First-principles data

MACE-MPA-0 (machine-learned potential) predicts that Zn4SSe3 (space group Cm) has a volume of 22.9 Å³ per atom.
In the lab, GeTe (R3m) shows an optical gap of 0.8 eV (crystalline, approximate absorption edge, probably Burstein-shifted above the true gap). LDA (VWN) gives cubic GeTe a calculated band gap of 0.38 eV.
DFT-PBE gives HfZrO4 (space group Cmmm) a hole mass (harmonic mean over directions) of 2.012 m_e.
PW91 predicts that a sheet of Mo2SeS3 (+1.6% biaxial strain in its plane) has a hole mass (harmonic mean over directions) of 0.406 m_e.
Experiment gives CuInO2 (R-3m) a volume of 13.60 Å³/atom (diffraction). vdW-DF2 predicts that 2H-CuInO2 (space group P63/mmc) has a volume of 15.4 Å³ per atom.
DFT-r2SCAN gives CoAl (space group Pm-3m) (same cell size and shape as RuAl) an elastic constant C12 of 47.61 GPa, an elastic constant C44 of 93.29 GPa, a largest spin moment on one atom of 0.572 μB, a Poisson's ratio (Hill average) of 0.166, a longitudinal speed of sound in a polycrystal of 5.080 km/s and a transverse speed of sound in a polycrystal of 3.217 km/s.
DFT-PBE predicts that Ga3Al3P5As (space group Pmm2) (-1% axial strain in the [100] direction) has a hole mass (harmonic mean over directions) of 0.275 m_e, an energy relative to the unstrained cell of 0.880 meV/atom and a uniaxial stress, positive in tension of -1.272 GPa.
DFT-r2SCAN gives Ta3TiSi8 (space group C222) (-1.2% axial strain in the [010] direction) a volume of 14.3 Å³ per atom.
SevenNet-0 (machine-learned potential) predicts that AlTaS4 (space group I41md) has an energy of formation of -0.85 eV per atom.
rev-vdW-DF2 predicts that WMoSSe3 (space group P3m1) (+1.5% shear, axes [1-100] and [11-20]) (remark: doubtful) has a mean electron mass of 0.54 electron masses.
MACE-MPA-0 (machine-learned potential) gives TiMo3Al2C2 (space group P3m1) (+1% axial strain in the [0001] direction) an energy relative to the unstrained cell of 1.062 meV/atom and a uniaxial stress, positive in tension of 2.584 GPa.
CHGNet 0.3.0 (machine-learned potential) predicts that K2La2Hf3O10 (space group I4/mmm) has a volume of 15.3 Å³ per atom.
r²SCAN+D3(BJ) predicts that Sb2SiO5 (space group Imm2) (remark: doubtful: it includes the strain energy of another functional's geometry) has an energy of formation of -1.43 eV per atom.
DFT (LDA) gives Li8SiO6 (space group P63cm) an energy of formation of -2.44 eV per atom.
SCAN predicts that wurtzite InAs (remark: doubtful: it includes the strain energy of another functional's geometry) has an energy relative to the P4/mmm structure of -447.1 meV/atom.
DFT-PBE gives BeCdSi2P4 (space group I-4) (P = 4 GPa) a mean electron mass of 0.79 electron masses.
PBEsol+SOC gives a sheet of WS2 (+2% in-plane biaxial strain) a work function of 5.75 eV.
DFT-PBE gives MoFe (space group R-3m) (remark: not the ground state) a volume of 13.6 Å³ per atom.
DFT-PBEsol predicts that AlB3P4 (space group P-43m) (+1% uniaxial strain along [111]) has a volume of 13.8 Å³ per atom.
DFT-PBE gives Mg5SeTe4 (space group I-4) a hole mass (harmonic mean over directions) of 0.457 m_e.
As measured, Te (P3121) has a highest zone-centre phonon of 142 cm⁻¹ (Raman). PET-MAD-S 1.6+D3(BJ) (machine-learned potential) gives Te (space group P3121) (remark: without LO-TO splitting) a top optical phonon of 136 cm⁻¹.
Measurements on BiSb3Te6 (alloy, R-3m) find a band gap of 0.17 eV (FTIR absorption edge). PBE+D3 gives BiSb3Te6 (space group C2/m) a calculated band gap of 0.00 eV.
Measurements on CdCl2 (R-3m) find a band gap of 6.4 eV (single crystal, near-normal-incidence reflectance). DFT-HSE06 predicts that CdCl2 (space group Pnnm) has a calculated smallest direct gap of 4.301 eV.
DFT-r2SCAN predicts that MgScYO4 (space group Aem2) (at 12 GPa) has a volume of 10.8 Å³ per atom.